First-principles data

Compound & Space group & Case & Theory & V/N [Å^3/atom] & experiment \\
\hline
In2PAs & Cm & - & PET-OMat-S (machine-learned potential) & 28.0 & - \\
tetragonal WSi₂ & - & - & GGA-PBE & 13.7 & volume 13.48 Å³/atom (diffraction) \\
SnGeSi₂O₈ & Cmmm, No. 65 & +0.8% isotropic strain within the (001) plane & rigid-ion Morse (force field) & 9.6 & - \\
Ti₂TaWCo₈ & R3m, No. 160 & +1% isotropic strain within the (0001) plane & SevenNet-0 (machine-learned potential) & 12.5 & - \\
rutile-type RuO₂ & - & at 4.5 gigapascals & PET-MAD-S 1.6 (machine-learned potential) & 10.2 & RuO2 (P42/mnm) at ambient pressure: volume 10.46 Å³/atom (diffraction) \\
BaMnF₄ & Cmc2₁, No. 36 & - & PBE+U & 16.6 & volume 16.13 Å³/atom (296 K, diffraction) \\
orthorhombic LaTaO₄ & - & +2.4% isotropic strain within the (001) plane & GGA-PBEsol & 13.9 & unstrained LaTaO4 (Cmc21): volume 13.72 Å³/atom (diffraction) \\
GaAlNAs & Pmm2, No. 25 & - & r²SCAN & 16.0 & - \\
ordered Mg₀.₅Cd₀.₅O & P4/mmm, No. 123 & - & SevenNet-l3i5 (machine-learned potential) & 12.0 & - \\
BaSrHfZrO₆ & P2/m, No. 10 & at 6 gigapascals & r²SCAN & 13.9 & - \\
InP & - & - & PET-MAD-S 1.6 (machine-learned potential) & 25.7 & volume 25.41 Å³/atom (diffraction) \\
CuZnS₂ & Pmc2₁, No. 26 & uniaxially strained by -0.75% along [100] & PET-OMAD-S (machine-learned potential) & 18.0 & - \\